| formula | symmetry | case | experimental value | theory | result |
|---|---|---|---|---|---|
| hexagonal Sc4InSnC2 | P-6m2 | - | - | r2SCAN meta-GGA | formation energy per atom -0.78 eV/atom |
| orthorhombic Ca3SiO | Imma | +1% [100] uniaxial strain | unstrained Ca3SiO (Imma): band gap 0.87 eV (powder, diffuse reflectance) | evGW@r²SCAN | calculated lowest direct band-gap energy E_dir 0.929 eV |
| rhombohedral Fe2Co2Sn | R-3m | - | - | r2SCAN meta-GGA | lowest optical phonon frequency at Γ (imaginary shown as negative) 172.3 cm^-1 |
| trigonal Ca3STe2 | P-3m1 | - | - | r2SCAN meta-GGA | bulk elastic modulus 46 GPa |